DFT results

In3ScAl2N6 [P31m], -2.4% uniaxial strain along [11-20] by GW (G₀W₀@PBE) → calculated bandgap 1.84 eV
CoNi2Sn6 [P-3m1, no. 164] by DFT-LDA → calculated bandgap 0.00 eV
CsGaS2-mC16 [C2/c, no. 15], (001)-plane biaxial strain: +2.4% by DFT-LDA → calculated bandgap 2.62 eV
CoNi3Ge8 [P4/mmm, no. 123] by DFT (r2SCAN) → calculated bandgap 0.00 eV
HfZr3N4 [P4/mmm, no. 123] by rSCAN → calculated bandgap 0.00 eV
WAsBr, atomically thin sheet, biaxial in-plane strain ε = +0.5% by DFT (r2SCAN) → calculated bandgap 0.00 eV
GaAl2N3 [P3m1, no. 156], (10-10)-plane biaxial strain: -0.75% by HSE06@PBE → calculated bandgap 4.31 eV [expt.: GaAl2N3 (alloy, P63mc): band gap = 4.87 eV (film, optical transmittance and reflectance)]
Hf3TiO8 [P-4m2, no. 115], cell parameters taken from Hf3ZrO8 by DFT-LDA → calculated bandgap 2.12 eV
wurtzite zinc monosulfide by PBE+D3 → calculated bandgap 2.06 eV [expt.: band gap = 3.91 eV (2H, 2 K, gap at Gamma)]
LaYCu2Sb4 [P4mm], -1.2% uniaxial strain along [100] by r²SCAN+rVV10 → calculated bandgap 0.00 eV
Mo2RhPt [Pmm2, no. 25], (100)-plane biaxial strain: +0.8% by DFT (PBEsol) → calculated bandgap 0.00 eV
Ga8P7As [Cm] by hybrid DFT (HSE06) → calculated bandgap 2.19 eV
KSrZrNbO6 [P4/nmm], +2.25% biaxial strain in the (001) plane, other dimensions held by HSE06@PBE → calculated bandgap 2.96 eV
infinite-layer CaCuO2 by revPBE → calculated bandgap 0.00 eV [expt.: band gap = 1.5 eV]
GaAl3N4 [P-43m, no. 215], at 12 GPa by GW (G₀W₀@PBE) → calculated bandgap 4.86 eV [expt.: Al0.75Ga0.25N (alloy, wurtzite, P63mc): band gap = 5.25 eV (film, 300 K, deep-UV photoluminescence)]
zinc-blende ZnSe [F-43m] by GW (G₀W₀@PBE) → calculated bandgap 2.37 eV [expt.: band gap = 2.7 eV (bulk)]
SnSi2O6 [C2] by WC → calculated bandgap 3.02 eV
Sc4GaAlAs6 [P3m1, no. 156], cell parameters taken from In4GaAlAs6 by HSE03 → calculated bandgap 1.48 eV
hafnium titanate [P-4m2, no. 115] by GW (G₀W₀@PBE) → calculated bandgap 3.91 eV [expt.: HfTiO4 (orthorhombic, Pbcn): optical gap = 3.42 eV (film, annealed, indirect allowed transition, XPS Hf:Ti 0.38:0.62, optical absorption)]
InAlAsP [Pmm2, no. 25], uniaxially strained by +1% along [100] by PBE0@PBE → calculated bandgap 2.26 eV
PrLaAl2Si2 [Imm2, no. 44] by DFT (PBE) → calculated bandgap 0.00 eV
KCrSe2 [R3m, no. 160] by DFT (PBEsol) → calculated bandgap 0.85 eV
ZrSn3Se8 [P-3m1, no. 164], (0001)-plane biaxial strain: +1.5% by PBE0@PBE → calculated bandgap 1.37 eV
Li3Os3PdO8 [R-3m, no. 166] by DFT-LDA → calculated bandgap 0.00 eV